Computed values

In the lab, unstrained C (Fd-3m) shows a smallest direct gap of 7.3 eV (ultraviolet reflectance with Kramers-Kronig analysis). According to GW (G₀W₀@PBE), C (carbon) (Fd$\bar{3}$m, #227) (+2% equibiaxial strain in (001)) has a calculated minimum direct band gap of 6.867 eV. According to r2SCAN, TiSiC$_2$ (P3m1, #156) has a cell volume per atom of 11.7 Å^3/atom.